Computed values

With optB88-vdW, we obtain for monoclinic TeSe2 [C2, #5] (remark: doubtful: it relaxed to a cell whose proportions differ from the given one's by over 8%) a V/N of 29.2 Å³ per atom. With DFT-LDA, we obtain for Ti2NbC2Si [P-6m2] a V/N of 11.9 Å³ per atom. With AM05, we obtain for Pd3In [Pm-3m] a V/N of 15.7 Å³ per atom. With EAM (force field), we obtain for tetragonal Cu4Pt [I4/m, #87] a V/N of 11.7 Å³ per atom. With r2SCAN+SOC, we obtain for tetragonal Ir3W2Nb [P4/mmm, #123] a V/N of 15.2 Å³ per atom. Calculations on monoclinic Co4Ca4BCSi2 [C2/m, #12] with HSE06 hybrid DFT yield a V/N of 17.2 Å³ per atom. With HSE06 hybrid DFT, we obtain for tetragonal GaIn4As4Sb [I-4m2, #119] ((001) in-plane biaxial strain of +1.5%) a V/N of 28.9 Å³ per atom. Calculations on cubic TaW3 [Pm-3n, #223] with DFT-LDA yield a V/N of 16.1 Å³ per atom. Calculations on orthorhombic Hf3CN2 [Immm, #71] with r2SCAN meta-GGA yield a V/N of 11.9 Å³ per atom. Calculations on monoclinic ordered ZnS0.6Se0.4 [Cm, #8] with r2SCAN+D4 yield a V/N of 20.6 Å³ per atom. With PET-OMAD-S+D3(BJ) (machine-learned potential), we obtain for cubic Rb3OBr [Pm-3m, #221] a V/N of 30.4 Å³ per atom. With WC, we obtain for tetragonal TiSi3C4 [P-4m2, #115] (at 4 gigapascals) a V/N of 10.9 Å³ per atom. Calculations on hexagonal MoCaN2 [P63/mmc, #194] with r2SCAN meta-GGA yield a V/N of 11.2 Å³ per atom. Calculations on Cr5Ru3 [P4/mmm] with DFT (PBEsol) yield a V/N of 12.1 Å³ per atom. Calculations on tetragonal Zn4W2Ti5Hf [I4/mmm, #139] with HSE06 hybrid DFT yield a V/N of 16.2 Å³ per atom. Calculations on tetragonal MnRhCaSi2 [I-4m2, #119] with r2SCAN meta-GGA yield a V/N of 16.6 Å³ per atom. With DFT (PBEsol), we obtain for rhombohedral ZnCaPH [R-3m, #166] a V/N of 16.1 Å³ per atom. With MACE-MPA-0 (machine-learned potential), we obtain for tetragonal LiO [P42/mnm, #136] a V/N of 10.2 Å³ per atom. In experiments on LiO (P63/mmc), the volume is 8.47 Å³/atom (diffraction). With r2SCAN+D3(BJ), we obtain for Sn2SiS2Se4 [P3m1] (at 3 GPa) a V/N of 21.8 Å³ per atom. With r2SCAN meta-GGA, we obtain for hexagonal Ni6NbGe [P-6m2, #187] a V/N of 11.5 Å³ per atom. With MACE-MPA-0 (machine-learned potential), we obtain for Ba3SeTe2 [P-3m1] a V/N of 41.9 Å³ per atom. With HSE12s, we obtain for trigonal Ta2BaO6 [P-31m, #162] a V/N of 15.5 Å³ per atom. With rev-vdW-DF2, we obtain for antiperovskite TlY3C a V/N of 23.5 Å³ per atom. Calculations on monoclinic PtSn2S4Se2 [C2/m, #12] with PET-MAD-S 1.6+D3(BJ) (machine-learned potential) yield a V/N of 22.7 Å³ per atom. With DFT (PBEsol), we obtain for Na2InGaH4 [Amm2] (+1.6% uniaxial strain along [001]) a V/N of 16.0 Å³ per atom. With SevenNet-0 (machine-learned potential), we obtain for tetragonal HfScO [P4/nmm, #129] a V/N of 15.3 Å³ per atom. With DFT-LDA, we obtain for CsCl-type PdLi [Pm-3m, #221] ((111) in-plane biaxial strain of +1%) a V/N of 12.3 Å³ per atom. In experiments on unstrained PdLi (Pm-3m), the volume is 13.19 Å³/atom (diffraction). Calculations on tetragonal Zn2IrY3 [P4/mmm, #123] with BLYP yield a V/N of 22.5 Å³ per atom. Calculations on cubic In2Cu6N [Fm-3m, #225] with SG4 yield a V/N of 13.0 Å³ per atom. Calculations on tetragonal La2Al [P4/mmm, #123] with DFT (PBEsol) yield a V/N of 28.9 Å³ per atom. With r2SCAN+SOC, we obtain for Ba2Zn2SiGa [P-6m2] a V/N of 27.8 Å³ per atom. With HSE06 hybrid DFT, we obtain for cubic Cd3CaO4 [Pm-3m, #221] a V/N of 13.2 Å³ per atom.